r²SCAN predicts that tetragonal cesium palladium hydride (Cs2PdH4) (P42/mnm) has an a-axis lattice constant of 6.202 Å, a length of lattice vector c of 8.922 Å, a ρ of 3.641 g cm⁻³, an average nearest-neighbor distance ⟨d_NN⟩ of 2.079 Å and a mean nearest-neighbour (NN) distance of cesium for a coordination number of 8 of 3.165 Å.
r²SCAN predicts that TiW3 (P2/m) has an a-axis lattice constant of 2.770 Å, a cell length b of 4.465 Å, a length of lattice vector c of 5.218 Å, a ρ of 15.69 g cm⁻³, an average nearest-neighbor distance ⟨d_NN⟩ of 2.704 Å and a cell angle beta (conventional cell) of 100.6 deg.
When HgO (P3221) is measured, a = 3.577, c = 8.681 Å (diffraction) and the density is 11.14 g/cm³ (trigonal). r2SCAN+D3(BJ) predicts that trigonal mercury oxide (HgO) (P3221) has an a-axis lattice constant of 3.588 Å, a length of lattice vector c of 8.761 Å and a ρ of 11.05 g cm⁻³.
HSE06 gives tetragonal Ga3BP4 (P-4m2) an a-axis lattice constant of 3.669 Å, a length of lattice vector c of 10.68 Å, a ρ of 3.971 g cm⁻³, an average nearest-neighbor distance ⟨d_NN⟩ of 2.244 Å, a shortest Ga–neighbor distance in the first coordination shell of 2.320 Å and a maximum first-shell Ga–neighbour separation r_max of 2.332 Å.
HSE06 gives monoclinic Mg2Cd2Hg2TeS5 (C2) (-3% uniaxial strain along [010]) an a-axis lattice constant of 6.041 Å, a cell length b of 17.12 Å, a length of lattice vector c of 6.039 Å, a ρ of 5.117 g cm⁻³, an average nearest-neighbor distance ⟨d_NN⟩ of 2.528 Å and a shortest Cd–neighbor distance in the first coordination shell of 2.526 Å.
r²SCAN predicts that orthorhombic RbHS (Cmcm) (at 3 GPa) has an a-axis lattice constant of 4.966 Å, a cell length b of 6.139 Å, a length of lattice vector c of 8.489 Å, a ρ of 3.043 g cm⁻³, an average nearest-neighbor distance ⟨d_NN⟩ of 1.934 Å and a shortest Rb–neighbor distance in the first coordination shell of 3.114 Å.
r²SCAN gives tetragonal lutetium zirconium titanium phosphide (LuZrTi2P2) (I4mm) (-0.75% biaxial strain in the (001) plane) an a-axis lattice constant of 3.717 Å, a length of lattice vector c of 14.67 Å, a ρ of 6.943 g cm⁻³, an average nearest-neighbor distance ⟨d_NN⟩ of 2.662 Å, a shortest Ti–neighbor distance in the first coordination shell of 2.619 Å and a maximum first-shell Ti–neighbour separation r_max of 2.642 Å.
r²SCAN predicts that rhombohedral hafnium tin sulfide (HfSnS2) (R-3m) has an a-axis lattice constant of 3.539 Å, a length of lattice vector c of 26.31 Å, a ρ of 6.305 g cm⁻³ and an average nearest-neighbor distance ⟨d_NN⟩ of 2.624 Å.
r²SCAN gives tetragonal zinc copper chloride (ZnCu2Cl4) (I-42m) (at 16 GPa) an a-axis lattice constant of 4.861 Å, a length of lattice vector c of 9.798 Å, a ρ of 4.794 g cm⁻³, an average nearest-neighbor distance ⟨d_NN⟩ of 2.195 Å and an average Zn-site bond length (4 nearest neighbors) of 2.202 Å.
r²SCAN predicts that TiPt6Pd (P4/mmm) (+2% biaxial strain in the (001) plane) has an a-axis lattice constant of 5.668 Å, a length of lattice vector c of 3.814 Å, a ρ of 17.95 g cm⁻³, an average nearest-neighbor distance ⟨d_NN⟩ of 2.750 Å, a shortest Ti–neighbor distance in the first coordination shell of 2.734 Å and a maximum first-shell Ti–neighbour separation r_max of 2.834 Å.
r²SCAN gives LaYPdZn (Amm2) an a-axis lattice constant of 4.623 Å, a cell length b of 3.993 Å, a length of lattice vector c of 10.75 Å, a ρ of 6.686 g cm⁻³ and an average nearest-neighbor distance ⟨d_NN⟩ of 2.900 Å.
r²SCAN gives trigonal ordered Sn0.0625Ge0.75Si0.1875 (P3m1) (-1.5% biaxial strain in the (0001) plane) an a-axis lattice constant of 3.949 Å, a length of lattice vector c of 26.53 Å, a ρ of 4.980 g cm⁻³, an average nearest-neighbor distance ⟨d_NN⟩ of 2.426 Å, a shortest Si–neighbor distance in the first coordination shell of 2.393 Å and a maximum first-shell Si–neighbour separation r_max of 2.418 Å.